Simulation summary

Fe₅Ni₆Ge (iron nickel germanide) in P4/mmm, No. 123, (112) surface / r²SCAN / surface energy γ: 2.11 J/m2
Ta4Nb2C5 in C2/m, interstitial S / r²SCAN / binding energy Eb of one inserted S atom: -1.09 eV / V(host + one S atom) − V(host): 13.2 Å3 / change in total magnetization of the cell upon insertion of one S atom: 0.00 μ_B
HgMnTeO₆ in P312, No. 149 / HSE (remark: the magnetic order is undecided) / site magnetic moment (max.): 2.60 μ_B / Js: 0.00 T / energy by which FM order is favored over the best competing order: 0.0 meV per magnetic atom
MgP₂ (magnesium phosphide) in Pna2₁, No. 33, Mo substitutional on P (Mo_P) / r2SCAN, against HSE06's band edges / position of the defect's donor level below E_CBM: 1.32 eV / acceptor energy level EA measured from the top of the valence band: 1.59 eV / ionization energy of the deepest defect level, measured from the nearer band edge: 0.72 eV / defect PL peak position: 1.37 eV / classical barrier for nonradiative carrier capture: 2.13 eV
Mn₅B₆ (manganese boride) in Cmmm, No. 65 / r²SCAN / elongation of the crystal's equilibrium form: 1.02 / equilibrium crystal shape (ECS) flatness: 1.013 / weighted surface energy γ̄ (Wulff shape): 2.35 J/m2 / E_form (5 nm NP): -0.255 eV per atom
Sr₃Ge₂O₇ in I4/mmm, No. 139 / r2SCAN+rVV10 / modulus of rigidity (G): 98 GPa / Young's modulus: 244 GPa
LiIn₅S₈ (lithium indium sulfide) in F-43m, No. 216 / HSE / calculated lowest direct bandgap: 1.66 eV
orthorhombic ZnSb in Pbca, No. 61 / HSE / calculated band gap: 0.59 eV [measured: band gap = 0.5 eV]
Ca₂AuN (calcium gold nitride) in Cmcm, No. 63 / HSE / calculated band gap: 0.00 eV
gamma-Cu₃SbS₃ / HSE / calculated lowest direct bandgap: 2.19 eV / calculated band gap including spin-orbit coupling: 1.94 eV [measured: Cu3SbS3 (I-43m): band gap = 1.0 eV (approximate); Cu3SbS3 (phase not stated): band gap = 1.83 eV (approximate value)]
TaNb₂C₃ (tantalum niobium carbide) in C2/m, No. 12 / r²SCAN / mass density: 9.95 g cm⁻³ / energy above the convex hull of competing phases: 13 meV per atom / energy of cohesion: 7.94 eV per atom / density of states at the Fermi level: 0.31 per eV per atom
SrAl₂Si₂ (strontium aluminum silicide) in P-3m1, No. 164 / r²SCAN / formation energy E_f of the most favorable swap defect between two different elements: 1.79 eV